Calculated properties

Calculations on the calcium nickel silver antimonide Ca2Ni4AgSb3 (P-4m2) with PET-OMat-S (machine-learned potential) yield a volume of 19.4 Å³ per atom.
With PBEsol, we obtain for GaAlNAs (P3m1) a volume of 16.5 Å³ per atom.
With PBEsol, we obtain for the Pt-Ni-Pb compound Pt2Ni3Pb4 (P3m1) (at 3 GPa) a volume of 18.2 Å³ per atom.
Calculations on KBaGeO3F (P-6m2) with SevenNet-0 (machine-learned potential) yield a volume of 22.3 Å³ per atom.
With PBEsol, we obtain for NbCu2CoAl2 (Pmma) (-2% uniaxial strain along [010]) a volume of 12.9 Å³ per atom.
Calculations on the tungsten gold selenide W2AuSe4 (Fd-3m) with r2SCAN+rVV10 (remark: doubtful: the cells may be in different spin or electronic states, so their differences needn't come from the stated change) yield a volume of 21.4 Å³ per atom.
With r²SCAN, we obtain for Pd6SbTe2 (I4mm) (-1% biaxial strain in the (001) plane) a volume of 19.0 Å³ per atom.
With r²SCAN, we obtain for the beryllium mercury zinc selenide Be2HgZn2Se5 (R3m) (-0.75% uniaxial strain along [11-20]) a volume of 21.7 Å³ per atom.
With HSE06+D3, we obtain for Rn (P6_3/mmc) a volume of 76.8 Å³ per atom.
With rev-vdW-DF2, we obtain for tetradymite Bi2Te2S a volume of 31.7 Å³ per atom. In experiments on it, the volume is 32.29 Å³/atom (diffraction).
Calculations on the lanthanum tin lead oxide La4SnPbO10 (P2/m) (+4.5% uniaxial strain along [010]) with PBEsol yield a volume of 13.8 Å³ per atom.
With TM, we obtain for the Co-Ga-Al compound CoGaAl (P4_2/mmc) a volume of 14.4 Å³ per atom.
Calculations on the Pd-Sn compound PdSn4 (Ccce) (+1% uniaxial strain along [100]) with r²SCAN yield a volume of 24.3 Å³ per atom. Measurements on unstrained PdSn4 (Ccce) find a volume of 23.55 Å³/atom (diffraction).
With HSE06, we obtain for the beryllium zinc selenide BeZn3Se4 (P-43m) (-3% uniaxial strain along [001]) a volume of 21.3 Å³ per atom.
With HSE06, we obtain for the magnesium beryllium zinc sulfide MgBeZn4S6 (Cm) (-2% uniaxial strain along [100]) a volume of 19.2 Å³ per atom.
With PET-OMat-S (machine-learned potential), we obtain for the Pt-Co-Cu-Al compound PtCoCu2Al6 (P3m1) a volume of 15.0 Å³ per atom.
With HSE06+D3(BJ), we obtain for C2H7N3S2 (P-1) (at 3 GPa) a volume of 8.6 Å³ per atom.
Calculations on the potassium uranium telluride KU2Te6 (Immm) with r²SCAN yield a volume of 35.0 Å³ per atom.
With PBEsol, we obtain for A15 V3Sn (-3.6% uniaxial strain along [111]) a volume of 14.6 Å³ per atom. In the lab, unstrained V3Sn (Pm-3n) shows a volume of 15.44 Å³/atom (diffraction).
With rev-vdW-DF2, we obtain for TiS2Br2 (C2/m) a volume of 24.0 Å³ per atom.
With MACE-MPA-0 (machine-learned potential), we obtain for Ga4Al2AsSb5 (C2) a volume of 28.7 Å³ per atom.
With r²SCAN, we obtain for Zn4Sn3SiP8 (C2) (+2.4% biaxial strain in the (001) plane) a volume of 22.4 Å³ per atom.
With r2SCAN+rVV10, we obtain for CAsF5N2OTe2 (P2_1/c) a volume of 15.7 Å³ per atom.
With MACE-MPA-0 (machine-learned potential), we obtain for MgHg4S4Te (I-4m2) a volume of 28.1 Å³ per atom.
With PBEsol, we obtain for orthorhombic Ta3N5 (+0.5% biaxial strain in the (100) plane) a volume of 12.8 Å³ per atom. Measurements on unstrained Ta3N5 (Cmcm) find a volume of 12.82 Å³/atom (diffraction).
With PBE, we obtain for the lutetium manganese carbide Lu5Mn2C7 (Cmmm) a volume of 12.8 Å³ per atom.
With LDA, we obtain for CdZn2Se3 (P3m1) a volume of 23.9 Å³ per atom.
Calculations on Ga5As2Sb3 (I-4m2) (+2.4% uniaxial strain along [110]) with PBEsol yield a volume of 26.4 Å³ per atom.
Calculations on Ba2PtO2F2 (I4/mmm) (-1.2% biaxial strain in the (110) plane) with MACE-MPA-0 (machine-learned potential) yield a volume of 17.8 Å³ per atom.
Calculations on NaLiZnTe2 (P3m1) with PBEsol yield a volume of 25.5 Å³ per atom.
With r2SCAN+rVV10, we obtain for the tantalum palladium telluride TaPdTe4 (Cm) (+0.5% biaxial strain in the (100) plane) a volume of 26.8 Å³ per atom.
Calculations on the aluminum silicide Al6Si5 (R-3c) with PET-OMAD-S (machine-learned potential) yield a volume of 19.0 Å³ per atom.